DFT results

Cs₂NaCrF₆ (R3̄m) was studied in PBE+U, where its mean atomic volume equals 18.1 Å³ per atom. In the lab, it shows a volume of 17.06 Å³/atom (diffraction). Within GGA-PBE, alpha-silicon nitride (P31c) (-3% biaxial strain in the (0001) plane) (remark: doubtful) is found to have an electron band mass of 0.83 m0. In experiments on Si3N4 (amorphous), the electron mass is 0.5 m_e (film, approximate value). rocksalt tin monosulfide (Fm3̄m) (-1% biaxial strain in the (001) plane) was studied in mBJ+SOC (remark: doubtful: the gap is so narrow that the bands may be crossed or inverted), where its calculated minimum vertical band gap equals 0.164 eV. In experiments on unstrained SnS (orthorhombic alpha, Pnma), the smallest direct gap is 1.5 eV. Within HSEsol, a freestanding sheet of Sc₂Se₂Te (remark: doubtful) is found to have a calculated minimum vertical band gap of 2.309 eV. Within PET-OMat-S+D3(BJ) (machine-learned potential), Bi3Sb5 (R3m) is found to have a frequency of the lowest Γ-point optical mode (negative values denote imaginary frequencies) of 29.69 cm^-1. PdMoTe₄ (P3̄m1) (at 1.5 GPa) was studied in DFT-LDA, where its DOS within ~0.2 eV of E_F equals 0.614 states/eV per atom. HfTiO4 (R-3m) was studied in r²SCAN, where its hole conductivity effective mass (directional harmonic mean) equals 0.646 m0. Within PBE0, diamond (carbon) is found to have a calculated minimum vertical band gap of 7.727 eV. Experiment gives C (Fd-3m) a smallest direct gap of 7.3 eV (ultraviolet reflectance with Kramers-Kronig analysis). Sc₂Ga₃Al₃N₈ (Pm) was studied in GGA-PBEsol, where its mean bond length between the Sc site and its 4 nearest neighbours equals 2.041 Å. zinc-blende GaP (F-43m) was studied in GW (G0W0@PBE), where its calculated energy band gap equals 2.20 eV. When it is measured, the band gap is 2.26 eV (zinc blende, indirect). InAl4P5 (R3m) (+1% uniaxial strain along [0001]) was studied in GGA-PBEsol, where its mean transverse strain ε_trans equals -0.220 %. Within DFT-LDA, Pt₃RhAl₄ (R3) is found to have a mean atomic volume of 14.0 Å³ per atom. HfWSiGeO₈ (Imm2) was studied in GGA-PBE (remark: doubtful: it includes the strain energy of another functional's geometry), where its heat of formation equals -2.25 eV atom⁻¹. Within GGA-PBEsol, In2GaTe2Se (Immm) (at 1 GPa) is found to have a DOS within ~0.2 eV of E_F of 0.349 states/eV per atom. Within GGA-PBE, ScAl3O6 (Cm) (+1% biaxial strain in the (100) plane) is found to have a longest Al bond length in the first coordination shell of 2.211 Å and a (100) out-of-plane strain of -0.738 %. Sc₃GaO₆ (R3) (+1.5% biaxial strain in the (11-20) plane) was studied in r²SCAN (remark: doubtful), where its electron band mass equals 1.80 m0.